First-principles data

When TaAs2 (C2/m) is measured, the density is 10.34 g/cm³ (NbAs2 type, X-ray density, X-ray diffraction) and a = 9.35, b = 3.388, c = 7.76 Å (on the paper's own axes). TaAs2 in C2/m was studied in DFT (r2SCAN), where its density equals 10.13 g/cm³, its mean distance to the nearest neighbour equals 2.603 Å, its lattice constant a equals 9.369 Å, its lattice constant b equals 3.419 Å, its lattice constant c equals 7.803 Å and its β of the conventional cell equals 119.8 °.
trigonal ZrPt₂SeTe₅ in P3m1 was studied in PBE+D3(BJ), where its density equals 8.756 g/cm³, its mean distance to the nearest neighbour equals 2.718 Å, its lattice constant a equals 3.975 Å, its lattice constant c equals 16.61 Å and its mean distance from the Zr site to its 6 nearest neighbours equals 2.827 Å.
Within DFT (PBEsol), tetragonal RbMn₂AsSe in I4̄m2 (remark: not the ground state) is found to have a density of 4.292 g/cm³, a mean distance to the nearest neighbour of 2.580 Å, a lattice constant a of 4.641 Å, a lattice constant c of 12.55 Å and a mean distance from the Mn site to its 3 nearest neighbours of 2.422 Å.
Within r2SCAN+D3(BJ), trigonal GaB₅N₅P in P3m1 is found to have a density of 3.357 g/cm³, a mean distance to the nearest neighbour of 1.623 Å, a lattice constant a of 2.603 Å, a lattice constant c of 18.95 Å and a mean distance from the Ga site to its 3 nearest neighbours of 1.890 Å.